Calculated properties

Th₂Sn₃Bi₃ (No. 166) (-1.5% uniaxial strain along [0001]) was studied in DFT (PBEsol) (remark: doubtful), where its DOS within ~0.2 eV of E_F equals 0.659 states/eV per atom.
Within WC, TiPtTe₄ (No. 10) (at 6 GPa) is found to have a net magnetic moment μ of 0.00 Bohr magnetons per atom.
KLaTi₂O₆ (No. 38) (+1.12% shear strain between [100] and [001]) was studied in DFT (PBE), where its CBM effective mass equals 1.01 m₀.
Within GLLB-SC, Sn₄S₅Se₃ (No. 8) (remark: doubtful) is found to have a hole effective mass m_h* harmonically averaged over directions of 0.613 m₀.
Within DFT (PBEsol), Ca₃Al (No. 225) is found to have a lowest optical phonon frequency at Γ (imaginary shown as negative) of 126.0 1/cm.
Pt₃IrAl₄ (No. 146) (-2% uniaxial strain along [0001]) was studied in DFT (PBE), where its DOS within ~0.2 eV of E_F equals 0.436 states/eV per atom, its E(ε) − E(0) equals 3.468 meV per atom and its stress along the uniaxial loading direction (positive for tension) equals -3.750 GPa.
klockmannite CuSe (P63/mmc) (+2% uniaxial strain along [0001]) was studied in PBE+D4, where its calculated bandgap energy equals 0.00 eV.
wurtzite CdSe (P63mc) was studied in DFT (PBEsol), where its a-axis lattice constant equals 4.308 Å, its unit cell dimension c equals 7.031 Å, its D_calc equals 5.625 g cm⁻³ and its average nearest-neighbor distance equals 2.636 Å. Experimentally, it has a = 4.3, c = 7.007 Å (wurtzite) and a density of 5.6738 g/cm³ (wurtzite, 298 K, X-ray density).
HfZrO4 (P4/mmm) (at 4 GPa) was studied in DFT (PBE) (remark: doubtful), where its CBM effective mass equals 0.86 m₀.
Within PBE0, ScPb₂NbO₆ (No. 38) (+1% biaxial strain in the (001) plane) is found to have a calculated lowest direct bandgap of 4.467 eV. Measurements on unstrained ScPb2NbO6 (alloy, Pm-3m) find a band gap of 3.2 eV (optical absorption edge).
SiGe (Cm) (+2.25% shear strain between [001] and [010]) was studied in Tersoff (force field), where its E(ε) − E(0) equals 1.400 meV per atom and its shearing stress (τ) equals 0.935 GPa.
Within PW91, LiAgP₂S₆ (No. 5) (remark: doubtful) is found to have a hole effective mass m_h* harmonically averaged over directions of 1.008 m₀.